We ran LDA on BiO2 in P42/mnm (+3.6% uniaxial strain along [001]) and found that its DOS near EF (about ±0.2 eV) is 0.372 states/eV per atom. When orthorhombic CoPtFe in Imm2 is calculated with GGA-PBE, the DOS near EF (about ±0.2 eV) is 1.121 states/eV per atom, the average band velocity magnitude at EF is 2.715 10⁵ m/s, the electron spin polarization in an energy window around EF is -69.38 % and the maximum site-projected spin moment is 2.800 Bohr magnetons. We ran WC on In in I4/mmm (at 4 GPa) (remark: doubtful: it relaxed to a cell whose proportions differ from the given one's by over 8%) and found that its DOS near EF (about ±0.2 eV) is 0.410 states/eV per atom, its average band velocity magnitude at EF is 16.09 10⁵ m/s, its direction-averaged Drude plasma frequency is 11.26 eV, its intraband plasma frequency ωp (E ∥ ab) is 11.07 eV, its free-carrier plasma energy in the c direction is 11.62 eV and its orientationally averaged ρλ figure of merit is 6.661 10⁻¹⁶ Ω m². In the lab, In (I4/mmm) at ambient pressure shows a plasma energy of 10.9 eV (unrestricted Drude plus two-Lorentz fit). We ran GGA-PBE on tetragonal copper gallium telluride (CuGaTe2) in P4/mmm and found that its DOS near EF (about ±0.2 eV) is 0.503 states/eV per atom, its average band velocity magnitude at EF is 7.176 10⁵ m/s and its total energy with respect to the I-42d structure is 186.0 meV per atom. We ran GGA-PBEsol on RuCoAl in Cmcm (+1% biaxial strain in the (001) plane) and found that its DOS near EF (about ±0.2 eV) is 0.933 states/eV per atom, its electron spin polarization in an energy window around EF is -18.46 %, its maximum site-projected spin moment is 1.535 Bohr magnetons, its strain energy is 2.903 meV per atom and its average in-plane stress (tensile positive) is 3.886 GPa. When orthorhombic NbTiO4 in Cmmm (strained +4.5% in shear between [001] and [010]) is calculated with LDA, the DOS near EF (about ±0.2 eV) is 0.562 states/eV per atom. We ran revPBE on orthorhombic BAlNSb in Pmm2 and found that its DOS near EF (about ±0.2 eV) is 0.279 states/eV per atom. We ran GGA-PBEsol on hexagonal Ru2C3 in P63/mmc (lattice fixed to that of Ru2B3) and found that its DOS near EF (about ±0.2 eV) is 0.682 states/eV per atom. When tetragonal PbSnGe2 in P-4m2 (under uniaxial strain of -0.75% in the [100] direction) is calculated with GGA-PBE (remark: doubtful), the DOS near EF (about ±0.2 eV) is 0.131 states/eV per atom. We ran GGA-PBEsol on cubic CdNa3 in Fm-3m and found that its DOS near EF (about ±0.2 eV) is 0.441 states/eV per atom and its average band velocity magnitude at EF is 8.324 10⁵ m/s. We ran RPBE on tetragonal ScCsBr2Cl in P4/mmm (+2.25% (110) biaxial strain, out-of-plane dimension fixed) and found that its DOS near EF (about ±0.2 eV) is 0.861 states/eV per atom, its strain energy is 6.810 meV per atom and its average in-plane stress (tensile positive) is 1.066 GPa. When AuPb2 in I4/mcm is calculated with WC, the DOS near EF (about ±0.2 eV) is 0.382 states/eV per atom. When L12 TiPt3 in Pm-3m is calculated with LDA (remark: doubtful: the k-mesh, or the interpolation on it, may be too coarse), the DOS near EF (about ±0.2 eV) is 0.364 states/eV per atom. We ran LDA on tetragonal FeSrCO2 in P4/mmm (biaxially strained by +2.4% in the (100) plane) and found that its DOS near EF (about ±0.2 eV) is 0.445 states/eV per atom, its electron spin polarization in an energy window around EF is -13.21 %, its maximum site-projected spin moment is 1.919 Bohr magnetons, its strain energy is 10.95 meV per atom and its average in-plane stress (tensile positive) is 5.665 GPa. When TaMo in Pm-3m (+1.5% biaxial strain in the (111) plane) is calculated with vdW-DF-cx, the DOS near EF (about ±0.2 eV) is 0.602 states/eV per atom, the average band velocity magnitude at EF is 7.842 10⁵ m/s, the strain energy is 7.780 meV per atom and the average in-plane stress (tensile positive) is 4.947 GPa. We ran PBE+D3(BJ) on cubic AlLa3 in Pm-3m (lattice fixed to that of La3Sn) and found that its DOS near EF (about ±0.2 eV) is 1.297 states/eV per atom. We ran PBE+D3(BJ) on orthorhombic copper monoselenide (CuSe) in Pmmn and found that its DOS near EF (about ±0.2 eV) is 0.449 states/eV per atom and its average band velocity magnitude at EF is 5.301 10⁵ m/s. We ran GGA-PBE on trigonal MoTaN2 in P-3m1 and found that its DOS near EF (about ±0.2 eV) is 0.406 states/eV per atom. When hexagonal ZrSe in P63/mmc (lattice fixed to that of ZrTe) is calculated with GGA-PBEsol, the DOS near EF (about ±0.2 eV) is 0.487 states/eV per atom. When ZrVSiGe in Pmm2 (+2.4% biaxial strain in the (001) plane) is calculated with GGA-PBEsol, the DOS near EF (about ±0.2 eV) is 0.848 states/eV per atom, the strain energy is 12.36 meV per atom and the average in-plane stress (tensile positive) is 5.162 GPa. When trigonal Pb2Ge5C in P3m1 is calculated with TPSS, the DOS near EF (about ±0.2 eV) is 0.290 states/eV per atom. We ran GGA-PBE on tetragonal Tl2V3Y3C2 in P-4m2 (remark: doubtful) and found that its DOS near EF (about ±0.2 eV) is 0.567 states/eV per atom, its electron spin polarization in an energy window around EF is 11.63 % and its maximum site-projected spin moment is 1.661 Bohr magnetons. We ran GGA-PBE on trigonal Ti2S2SeTe in P3m1 (lattice fixed to that of Mo2S2SeTe) and found that its DOS near EF (about ±0.2 eV) is 0.703 states/eV per atom. When cubic TiNbSnSrO6 in F-43m (at a pressure of 5 GPa) is calculated with GGA-PBE, the DOS near EF (about ±0.2 eV) is 0.257 states/eV per atom. We ran GGA-PBE on hexagonal ordered TaGe0.5Sn0.5 in P-6m2 and found that its DOS near EF (about ±0.2 eV) is 0.953 states/eV per atom. We ran LDA on cubic zinc phosphide (Zn3P2) in Pn-3m and found that its DOS near EF (about ±0.2 eV) is 0.150 states/eV per atom. We ran SCAN on trigonal TiVHfN3 in P3m1 (lattice fixed to that of HfZrTiN3) and found that its DOS near EF (about ±0.2 eV) is 0.539 states/eV per atom. When hexagonal NiMnP in P-62m (biaxially strained by -1.2% in the (0001) plane) is calculated with LDA, the DOS near EF (about ±0.2 eV) is 0.850 states/eV per atom, the electron spin polarization in an energy window around EF is -21.00 %, the maximum site-projected spin moment is 1.810 Bohr magnetons, the strain energy is 3.044 meV per atom and the average in-plane stress (tensile positive) is -3.153 GPa. We ran rVV10 on Na3Pb2 in C2/m (+4.5% shear strain between [001] and [010]) (remark: doubtful) and found that its DOS near EF (about ±0.2 eV) is 0.313 states/eV per atom. We ran r²SCAN on sudburyite (PdSb) in P63/mmc and found that its DOS near EF (about ±0.2 eV) is 0.437 states/eV per atom and its average band velocity magnitude at EF is 8.009 10⁵ m/s. When orthorhombic MnCu3 in Pmmm is calculated with GGA-PBEsol (remark: not the ground state), the DOS near EF (about ±0.2 eV) is 0.561 states/eV per atom, the average band velocity magnitude at EF is 4.620 10⁵ m/s, the electron spin polarization in an energy window around EF is -47.83 % and the maximum site-projected spin moment is 3.228 Bohr magnetons. When Pt3Zn3GaSn in Amm2 is calculated with r2SCAN+rVV10, the DOS near EF (about ±0.2 eV) is 0.286 states/eV per atom.